Calculated properties

At the DFT (r2SCAN) level, marcasite-type ruthenium diphosphide shows a unit-cell edge length a of 5.115 angstrom and a b lattice parameter of 5.901 angstrom. In the lab, it shows a = 5.117, b = 5.891, c = 2.871 Å (diffraction, on the paper's own axes).
According to vdW-DF-cx, BiAgP2Se6 (R-3, no. 148) has a calculated smallest direct gap of 1.24 eV. In the lab, it shows a smallest direct gap of 1.67 eV (at 20 K, by thermoreflectance, on a thin flake).